DFT results

With MACE-MPA-0 (machine-learned potential), we obtain for Ga2AlP2As (P3m1, trigonal) (+2% strain applied along the [1-100] axis) a volume per atom of 21.9 Å³ per atom.

With PET-MAD-S 1.6 (machine-learned potential), we obtain for a free-standing 2D crystal of Sb2Te3 (remark: without LO-TO splitting) a highest optical phonon frequency at Γ of 179 1/cm.

With GW (G0W0 from PBE), we obtain for ZrSnS2Se2 (C2, monoclinic) (+3% strain applied along the [010] axis) a theoretical minimum direct energy gap of 2.117 eV.

With LDA, we obtain for YFe2B2 (I4/mmm, tetragonal) (biaxially strained by -4.5% in the (100) plane) a N(E) within ~0.2 eV of E_F of 0.741 states/eV per atom, a spin polarization near E_F of -42.57 % and a highest spin moment of any atom of 0.768 Bohr magnetons.

Calculations on HfZrMn2Si2 (P-62m, hexagonal) with SevenNet-l3i5 (machine-learned potential) yield a B_0 of 124 GPa.

With MACE-MPA-0 (machine-learned potential), we obtain for Hf2Ti2NbN5 (Imm2, orthorhombic) an E_form of -1.63 eV/atom.

Calculations on ScGaO3 (P63/mmc, hexagonal) ((11-20) in-plane biaxial strain of +2.4%, no out-of-plane cell relaxation) with LDA yield a theoretical E_g of 2.53 eV.

With r²SCAN, we obtain for RuCuNi (P3m1, trigonal) a N(E) within ~0.2 eV of E_F of 1.127 states/eV per atom and a mean Fermi speed of 3.150 10⁵ m/s.

With CHGNet 0.3.0 (machine-learned potential), we obtain for CoRh (P4/mmm) a volume per atom of 12.6 Å³ per atom.

With mBJ, we obtain for PbHgSeTe (R3m, rhombohedral) a conduction-band effective mass of 0.14 m0.

Calculations on ZrSi4C3Ge2 (R3m) with rev-vdW-DF2 yield a N(E) within ~0.2 eV of E_F of 0.283 states/eV per atom.

With rev-vdW-DF2, we obtain for VReS4 (P-6m2, hexagonal) (at the lattice parameters of MoReS4) a theoretical E_g of 0.00 eV.

With PBE+D3(BJ), we obtain for AuCuBrI (P3m1) (remark: doubtful: the gap is so narrow that the bands may be crossed or inverted) a theoretical E_g of 0.14 eV.

With HSE06, we obtain for rutile TiO2 (P42/mnm) a theoretical minimum direct energy gap of 3.375 eV. Measurements on TiO2 (P42/mnm) find a smallest direct gap of 3.2 eV (rutile).

With PET-MAD-S 1.6 (machine-learned potential), we obtain for ZrPt3Si3Ge (Pm, monoclinic) a volume per atom of 16.1 Å³ per atom.

Calculations on CoPd (Pm-3m, cubic) with MEAM (force field) yield a total-energy difference E − E_P-6m2 of 36.11 meV atom⁻¹.

With r²SCAN, we obtain for MgLa2BiO6 (R-3, rhombohedral) (at p = 12 GPa) a volume per atom of 13.0 Å³ per atom.

With r²SCAN, we obtain for Zn6MoWN8 (Pm) (+1% biaxial strain in the (010) plane) (remark: doubtful) a conduction-band effective mass of 1.57 m0.

With PBE+D3, we obtain for a free-standing 2D crystal of Bi2Br2ClI3 a theoretical E_g of 2.69 eV.

Calculations on wurtzite BN ([0001] axis strained by +2%, remaining dimensions unchanged) with GW (G0W0 from LDA) yield a theoretical minimum direct energy gap of 9.953 eV. As measured, BN (hexagonal layered, P63/mmc) has a smallest direct gap of 6.36 eV (film, 300 K, photocurrent excitation spectroscopy).

Calculations on ordered CsCl0.6Br0.4 (Immm, orthorhombic) with optB88-vdW yield a conduction-band effective mass of 0.37 m0.

Calculations on WMoRh3Al7 (P312, trigonal) with PBE (remark: doubtful) yield a N(E) within ~0.4 eV of E_F of 0.649 states/eV per atom.

With r²SCAN, we obtain for ScGaAl2N4 (Pm, monoclinic) an E_form of -1.38 eV/atom.

Calculations on CdSnO3 (R32, rhombohedral) (biaxially strained by +3% in the (11-20) plane) with HSE06@PBE yield a theoretical minimum direct energy gap of 1.576 eV. In the lab, unstrained CdSnO3 (Pnma) shows a band gap of 3.0 eV (powder).